DFT-HSE06 gives rhombohedral Sn2In6Au7 [R3, No. 146] (remark: doubtful: it relaxed to a cell whose proportions differ from the given one's by over 8%) a density of states within about 0.4 eV of the Fermi level of 0.318 states/eV per atom. In the lab, TiCo2Si (Fm-3m) shows a = 5.733 Å (L2_1 Heusler, 300 K). DFT-PBEsol predicts that TiCo2Si [Fm-3m] has a lattice constant a of 5.681 Å, a density of 7.022 g/cm³, a mean distance to the nearest neighbour of 2.460 Å and a mean distance from Ti to its 8 nearest neighbours of 2.460 Å.